{"compound": "CrHfCN", "space_group": "P3m1", "system": "neutral Hf vacancy (next to 3 C and 3 N), 48-atom cell", "method": "PBEsol", "density of states within about 0.4 eV of the Fermi level [states/eV per atom]": 0.528, "spin polarisation near the Fermi level [%]": 54.04, "net spin moment of the cell [μB]": 24.56, "largest spin moment on one atom [μB]": 2.074}
{"compound": "Ca2CoWO6", "space_group": "Fm-3m, No. 225", "method": "PBEsol", "remark": "doubtful: the cell isn't fully relaxed", "volume [Å³/atom]": 11.7, "expt.": "Ca2CoWO6 (P21/c): volume = 11.67 Å³/atom (diffraction)"}
{"compound": "Fe6ZrGe4", "space_group": "R-3m, No. 166", "system": "(0001) surface, 13.1 Å thick", "method": "LDA", "remark": "not the ground state; doubtful: it includes the strain energy of another functional's geometry", "surface energy [J/m2]": 1.97}
{"compound": "Ti3Ru", "space_group": "Immm, No. 71", "system": "(100) surface, 9.2 Å thick", "method": "HSEsol", "density of states within about 0.2 eV of the Fermi level [states/eV per atom]": 0.821}
{"compound": "BaPbTaNbO6", "space_group": "I4/mmm", "method": "MACE-MPA-0 (machine-learned potential)", "volume [Å³/atom]": 14.1}
{"compound": "D03 Fe3Ga", "space_group": "Fm-3m", "system": "Au substituting for Fe (next to 4 Fe and 4 Ga), 1 in 24", "method": "r²SCAN", "density of states within about 0.4 eV of the Fermi level [states/eV per atom]": 0.667, "spin polarisation near the Fermi level [%]": -50.34, "net spin moment of the cell [μB]": 58.77, "largest spin moment on one atom [μB]": 2.833}
{"compound": "Re3SnS4Te4", "space_group": "R3m", "system": "neutral Sn-on-Te antisite (next to 2 Re and 1 Sn), 24-atom cell, from the pure elements", "method": "AM05", "remark": "doubtful: it includes the strain energy of another functional's geometry", "formation energy [eV]": 0.85}
{"compound": "Ni2AuIn2", "space_group": "P4/mbm, No. 127", "system": "Hg_In center, 1/12 substitution", "method": "TM", "remark": "doubtful: it includes the strain energy of another functional's geometry", "substitution energy [eV]": 0.80}
{"compound": "Sc2IrBiO8", "space_group": "Cmmm, No. 65", "system": "Ir_Sc⁰ center, 24 atoms per supercell, pure elements as reference", "method": "optB88-vdW", "remark": "not the ground state; doubtful: it includes the strain energy of another functional's geometry", "formation energy [eV]": 6.97}
{"compound": "In2Ga3P2Sb3", "space_group": "Cm", "system": "(010) surface, 4.2 Å film", "method": "PBEsol", "ionization energy [eV]": 5.05}
{"compound": "Tl2Se5", "system": "slab cut parallel to the (010) plane, ≈12 Å thick, Se → Te substitution at the outermost Se sites", "method": "r²SCAN", "ionization energy [eV]": 4.61}
{"compound": "TaW4Mo", "space_group": "P-3m1, No. 164", "system": "W_Ta⁰ center, 36 atoms per supercell, pure elements as reference", "method": "PBEsol", "formation energy [eV]": 0.37}